DFT results

Ga₃AlAs₄ (P3m1, No. 156), neutral As vacancy (site 1 of 4), 32-atom cell by DFT-r2SCAN (remark: doubtful: the moment doesn't fit the electron count, so bands are partly filled on this k-mesh) => net magnetic moment of the simulation cell (spin only) 0.890 μB, maximum atom-resolved spin moment 0.061 μB
tetragonal BiOBr (P4/nmm) by MACE-MPA-0+D3(BJ) (machine-learned potential) => formation energy -1.46 eV/atom [experiment: formation enthalpy -297 kJ/mol]
ZrSnS₄ (C2/m, No. 12), free-standing 2D crystal, 1 layer by DFT (LDA) => VBM depth below vacuum 6.53 eV
BaCO3 (Pnma), (001) surface, 8.9 Å film by DFT (LDA) => electron affinity 0.75 eV
ZrVN₂ (P-3m1, No. 164), neutral Zr vacancy, under -4.5% of biaxial strain in the (0001) plane (on the ordered crystal's own axes), 36-atom cell by DFT (LDA) => density of electronic states g(E) within roughly 0.4 eV on either side of the Fermi level 0.528 states/eV per atom
Sn3PbO4, neutral Sn vacancy (site 2 of 2) in a sheet, 32-atom cell by DFT-PBEsol => thickness d from the bottommost to the topmost atom 2.974 Å, mean outward displacement of first-shell atoms from the defect site 0.088 Å, largest host-atom relaxation distance 1.116 Å
CaCdCl₄ (C2/m, No. 12) by PBE+D3 => isotropic shear modulus μ (Hill approximation) 10.16 GPa, E_VRH 26.26 GPa
orthorhombic nickel monosilicide(100) surface (Pnma, No. 62), 7.7 Å film by DFT-PBE => WF 4.80 eV [experiment: NiSi (Pnma): work function 4.7 eV]
gallium monoselenide (GaSe), free-standing 2D crystal by DFT-HSE06 => calculated largest spacing between adjacent energy levels near the Fermi level 2.528 eV, calculated occupied-unoccupied gap 2.528 eV
Fe₂CoAg(110) surface (Pmmm, No. 47), 8.6 Å film by DFT-PBEsol => magnetization M 1.84 μB/atom
CrB-type calcium monosilicide(100) surface, 11.2 Å film by DFT-PBEsol => specific surface energy 1.12 J/m2
thallium gallium ditelluride (TlGaTe₂) (I4/mcm, No. 140) by DFT-PBEsol => volume 29.3 Å^3/atom [experiment: volume 30.48 Å³/atom (diffraction)]
TiBiRu₂O₆ (R3, No. 146) by optB88-vdW (remark: doubtful: it includes the strain energy of another functional's geometry) => excess enthalpy over a mechanical mixture of R3c BiRuO₃ and R3c TiRuO₃ 95.09 meV/atom
CaHgF₄(010) surface (Cmmm, No. 65), 11.1 Å film by DFT-PBE => electron affinity 5.13 eV
Ni₃Sn₂Sb₂(001) surface (C2/m, No. 12), 15.4 Å film by DFT-PBEsol => specific surface energy 0.87 J/m2
Mg4Se3Te (P3m1), neutral Te vacancy, 32-atom cell, from the pure elements by DFT-r2SCAN (remark: doubtful: it includes the strain energy of another functional's geometry) => E_f 3.50 eV
Tl₄SeS₃ (Fmm2, No. 42) by optB86b-vdW (remark: doubtful: it includes the strain energy of another functional's geometry) => excess enthalpy over a mechanical mixture of I4/mcm TlSe and I4/mcm TlS 3.552 meV/atom
In₂AlNSb₂(100) surface (I-4m2, No. 119), 6.2 Å film by DFT-r2SCAN => WF 4.64 eV
HfTaSe₂Te₂ (Pm, No. 6) by PBE+D3(BJ) => avg. interlayer spacing 6.357 Å
K2MnV2O7 (P-421m), neutral V vacancy, 24-atom cell, from the pure elements by DFT-PBEsol => E_f 9.94 eV
TiCoNiSi₆ (P3m1, No. 156), neutral Ti-on-Ni antisite, 36-atom cell, from the pure elements by DFT-PBE => E_f 2.45 eV
SiSeS, sheet by DFT-PBE => Γ-point frequency of the computational cell's topmost phonon branch 560.0 cm⁻¹, mixing energy relative to isostructural SiS₂ and SiSe₂ sheets 3.655 meV/atom
Ni₂AuCuSn₄ (P2/m, No. 10), Co replacing Ni (next to 2 Cu and 6 Sn), 1 in 8 by DFT-r2SCAN => density of electronic states g(E) within roughly 0.4 eV on either side of the Fermi level 0.426 states/eV per atom
CaPd₂As₂(100) surface (I4/mmm, No. 139), 6.5 Å film by DFT-PBE => WF 4.07 eV